Simulation summary

Pd in Fm-3m; r2SCAN meta-GGA; volume per atom 15 Å3/atom [measured: volume = 14.71 Å³/atom (diffraction)]
Ag2Fe3O6Pb2 in C2/m; PBE+U; cell parameter a 6.361 angstrom; b 10.92 angstrom; c-axis lattice parameter 6.321 angstrom; lattice parameter β (conventional cell) 90.50 °
IMnSbSe2 in C2/m, in the ferromagnetic phase; mBJ; magnetization M 1.0 Bohr magnetons per atom
Co2Ni5 in Immm, +2% uniaxial strain along [100], other dimensions held; DFT (PBEsol); mean distance to the closest neighbouring atom 2.439 angstrom; shortest Ni–neighbor distance in the first coordination shell 2.428 angstrom; largest Ni–ligand distance in the first coordination shell 2.490 angstrom
Ge6Lu4Mn7 in Im-3m; DFT (PBE); magnetization M 0.6 Bohr magnetons per atom
CsI in Fm-3m; r2SCAN meta-GGA; mass per unit volume 3.648 g cm⁻³; mean distance to the closest neighbouring atom 3.896 angstrom; cell parameter a 7.792 angstrom; ⟨dNN⟩ (I site, 6-fold coordination) 3.896 angstrom [measured: a = 7.66 Å (β, rock-salt); CsI (CsCl type, Pm-3m): density = 4.51 g/cm³]
BiLi3 in P63/mmc, +0.8% uniaxial deformation along [11-20]; vdW-DF-C09; E_strained − E_unstrained 0.292 meV/atom; longitudinal stress in uniaxial tension (+) or compression (−) 0.542 GPa
GeHfO8PbSi in P-1; LAK; CBM effective mass 0.40 mₑ
ordered AlP0.5As0.5 in P-4m2; r2SCAN meta-GGA; enthalpy of formation -0.7 eV/atom
RbNa3O2 in P-3m1, on the lattice of RbAg3O2; DFT (PBE); calculated E_gap 0.3 eV
PdPtSi2 in P21/m; DFT-LDA; DOS within ~0.2 eV of EF 0.237 states/eV per atom
RuIr in P-6m2, +1% biaxial strain in the (10-10) plane; SCAN; DOS within ~0.2 eV of EF 0.828 states/eV per atom; average Fermi velocity 5.832 10⁵ m/s
AlSb in F-43m, using the GaSb cell parameters; DFT (PBEsol); Hill-averaged shear modulus GH 29.14 GPa; VRH Young's modulus 75.09 GPa; elastic modulus C11 85.75 GPa; elastic modulus C12 45.84 GPa; elastic modulus C44 37.55 GPa [measured: unstrained AlSb (F-43m): shear modulus = 31.9 GPa, C44 = 41.5 GPa (single crystal, 298 K, adiabatic); unstrained AlSb (cubic, F-43m): C12 = 43.4 GPa; unstrained AlSb (zinc blende, F-43m): C11 = 87.69 GPa (300 K); unstrained AlSb (zincblende, F-43m): Young's modulus = 79.4 GPa (isotropic polycrystal average)]
rhombohedral BiFeO3 in R3c; r2SCAN meta-GGA; highest spin moment of any atom 3.758 μ_B [measured: ordered moment = 3.8 μB (for Fe, approximate)]
MoVS4 in P-6m2, -1% uniaxial strain along [1-100]; DFT (PBEsol); magnetization M 0.1 Bohr magnetons per atom
TaN in P63/mmc; r2SCAN meta-GGA; volume per atom 11 Å3/atom [measured: volume = 9.89 Å³/atom (diffraction)]